Calculated properties

InGaAl2N4 in Pm, 2 + 2 superlattice; MACE-MPA-0 (machine-learned potential); volume 12.1 Å³ per atom
V4C2AsP in P-6m2, 1/1 SL; DFT-PBEsol; volume 11.2 Å³ per atom
Cs4LiAgBi2 in Amm2, 2/2 SL; DFT-PBE; volume 46.4 Å³ per atom
Y2AlGaN4 in P3m1, 1/1 SL; DFT-PBEsol; volume 14.4 Å³ per atom
Y2MnNiO6 in P-3m1, 2 + 2 superlattice; DFT (LDA); volume 11.6 Å³ per atom
cubic inverse perovskite Sr3GeO; MACE-MPA-0+D3(BJ) (machine-learned potential); volume 24.8 Å³ per atom; vs measured: Sr3GeO (Pnma): volume = 25.73 Å³/atom (diffraction)
anti-Ruddlesden–Popper Ca4As2O in I4/mmm; MACE-MPA-0 (machine-learned potential); volume 23.3 Å³ per atom
YNbO4 in P2/c; MACE-MPA-0 (machine-learned potential); volume 12.7 Å³ per atom; vs measured: YNbO4 (C2/c): volume = 12.22 Å³/atom (diffraction)
HfSSe in P3m1; DFT (LDA); volume 21.9 Å³ per atom
ordered Ta0.5Nb0.5C in P-6m2; MACE-MPA-0 (machine-learned potential); volume 13.1 Å³ per atom
AgPb in P4/mmm, 1/1 SL; PET-OMat-S (machine-learned potential) (remark: doubtful); volume 24.5 Å³ per atom
BiScO3 in R3c; AM05; volume 13.6 Å³ per atom; vs measured: BiScO3 (C2): volume = 13.73 Å³/atom (diffraction)
ordered Al0.5Ga0.5N in P-3m1, 2/2 SL; PET-OMat-S (machine-learned potential); volume 10.8 Å³ per atom
Sr2SeSO6 in Pm, 1/1 SL; DFT-PBEsol; volume 14.5 Å³ per atom
Sc2TaNbO8 in P-1, 2/2 SL; MACE-MPA-0 (machine-learned potential); volume 12.0 Å³ per atom
CoIr in P-3m1, 3/3 SL; SevenNet-l3i5 (machine-learned potential); volume 13.0 Å³ per atom
CuAgIn2S4 in P-4m2, 2 + 2 superlattice; MACE-MPA-0+D3(BJ) (machine-learned potential); volume 22.7 Å³ per atom
TiPtGe2 in Pmn2_1; DFT-PBEsol; volume 16.2 Å³ per atom
ordered InP0.5As0.5 in P-4m2; DFT-PBE; volume 28.0 Å³ per atom
Li3PSe2S2 in P-42m, 2/2 SL; PET-OMAD-S (machine-learned potential); volume 20.7 Å³ per atom
BaSrZrTiO6 in Pm, 1 + 1 superlattice; DFT-PBEsol; volume 13.4 Å³ per atom
ordered PbSe0.5S0.5 in P4/nmm, 4/4 SL; MACE-MPA-0 (machine-learned potential); volume 28.8 Å³ per atom
Nb6GaSb in P-4m2, 2/2 SL; DFT-PBE; volume 18.0 Å³ per atom
Co2NiPdSi3Ge in Pm, 1/1 SL; DFT-PBE; volume 13.0 Å³ per atom
Cs2PtC2 in P-3m1; DFT (r2SCAN); volume 29.4 Å³ per atom; vs measured: volume = 28.71 Å³/atom (diffraction)
BaSrTiSnO6 in P4mm, 1/1 SL; DFT (LDA); volume 12.7 Å³ per atom
BaSrHf2O6 in Fm-3m; CHGNet 0.3.0 (machine-learned potential); volume 14.5 Å³ per atom
Ruddlesden–Popper Li2SrTa2O7 in I4/mmm; DFT-PBEsol; volume 11.8 Å³ per atom; vs measured: volume = 11.83 Å³/atom (diffraction)
HfCl4 in P2/c; PET-OMAD-S+D3(BJ) (machine-learned potential); volume 25.4 Å³ per atom; vs measured: volume = 27.35 Å³/atom (diffraction)
Nb2CO in R-3m; DFT-PBEsol; volume 11.2 Å³ per atom
MoWN2 in P-6m2, 2 + 2 superlattice; DFT-PBE; volume 10.1 Å³ per atom
AlAg in P4/nmm, 2/2 SL; DFT-PBE; volume 17.0 Å³ per atom; vs measured: AlAg (R-3m): volume = 17.18 Å³/atom (diffraction)